Simulation summary

Formula, Space group, Case, Theory, Calculated Eg^dir [eV], experiment
CaMoO4, I41/a, at 16 GPa, GGA-PBEsol, 3.291, "CaMoO4 (tetragonal scheelite, I41/a) at ambient pressure: band gap = 4.5 eV (single crystal, optical absorption)"
PbSbAsO6, "P312, #149", fixed BaSbAsO6 cell, evGW0@r²SCAN, 4.959, -